PdWGe2 (#4); PBE; volume: 16 A^3/atom
WP (tungsten monophosphide) (#225); PBEsol; volume: 15 A^3/atom [observed: WP (Pnma): volume = 14.39 Å³/atom (diffraction)]
InBAl4N6 (#8); MACE-MPA-0 (machine-learned potential); lowest optical phonon frequency at Γ (imaginary shown as negative): -351.9 cm^-1
SnZnAu2Te4 (#121), +2.25% shear strain between [110] and [001]; r²SCAN (remark: doubtful: it includes the strain energy of another functional's geometry); strain-induced change in total energy: 1.200 meV/atom
MnP-type platinum monosilicide; PBEsol; lattice parameter a: 5.585 Å; length of lattice vector b: 3.608 Å; c: 5.913 Å; volumetric mass density: 12.44 g/cc; mean NN distance: 2.422 Å [observed: a = 5.577, b = 3.587, c = 5.916 Å (diffraction, on the paper's own axes), density = 12.47 g/cm³ (orthorhombic)]
Cu2CsBr3 (#63), on the lattice of CsCu2I3; PBEsol; hole effective mass mh* harmonically averaged over directions: 2.047 mₑ
Al3Ga2Sb2As3 (#8); r²SCAN; electron effective mass m*: 0.27 mₑ
GaScGeSiO7 (#1), -3% biaxial strain in the (001) plane, other dimensions held; PBEsol; hole effective mass mh* harmonically averaged over directions: 1.607 mₑ; strain-induced change in total energy: 22.13 meV/atom; average in-plane stress (σxx + σyy)/2 (tensile > 0): -10.89 GPa
Mg3ZnS2Se2 (I4/mmm), +2.25% uniaxial strain along [100], other dimensions held; PBE; mean NN distance: 2.658 Å; minimum first-shell distance around Se: 2.664 Å; longest center-to-vertex distance in the Se coordination polyhedron: 2.724 Å
Na2K2PBr (#99); MS2; calculated energy gap: 0.6 eV
TiLaO2Se (#123), on the lattice of LaTiO2S; WC; density of states within about 0.2 eV of the Fermi energy: 0.367 states/eV per atom
WMoTe4, two-dimensional (2D) nanosheet; r²SCAN; E_vac − E_CBM: 3.6 eV
NiIrSr2O6 (#87); revTPSS; largest on-site spin moment: 1.701 μ_B
HfZrC2 (R-3m), -1% biaxial strain in the (0001) plane; PBEsol; volume: 12 A^3/atom
Nb2YLaO8 (#5); PBEsol; lattice parameter a: 7.112 Å; length of lattice vector b: 11.15 Å; c: 5.107 Å; volumetric mass density: 5.854 g/cc; mean NN distance: 1.963 Å; angle between the a and c axes of the conventional cell: 130.6 deg
GaScN2 (#156); PBEsol; volume: 13 A^3/atom
NbAlN2 (P-6); SevenNet-l3i5 (machine-learned potential) (remark: without LO-TO splitting); highest phonon wavenumber at q = 0 (without LO–TO splitting): 633 cm^-1
Ti3N2O3 (#36), +2.4% biaxial strain in the (001) plane; SCAN (remark: doubtful); electron effective mass m*: 1.80 mₑ
ZnCdSe2 (#115); PBE; electron effective mass m*: 0.06 mₑ
Zn3Mg2S4Se (#160); PBEsol; volume: 21 A^3/atom
Zn4GeSiO8 (#82); PBEsol+D3 (remark: doubtful: it includes the strain energy of another functional's geometry); heat of formation: -1.8 eV per atom
orthorhombic perovskite potassium metaniobate, +2% biaxial strain in the (100) plane, other dimensions held; HSE06@PBE; calculated Eg^dir: 4.963 eV
W2CoGe3Si3 (#107); PET-OMat-S (machine-learned potential); single-crystal elastic constant C44: 37.97 GPa; VRH Poisson's ratio: 0.319; polycrystalline longitudinal sound velocity: 5.322 km s⁻¹; transverse acoustic velocity vT in polycrystalline form: 2.745 km s⁻¹; Debye temperature from elastic constants: 379.0 K
Zn2Sn2Se3Te (#47); LDA (remark: doubtful: it includes the strain energy of another functional's geometry); heat of formation: -0.2 eV per atom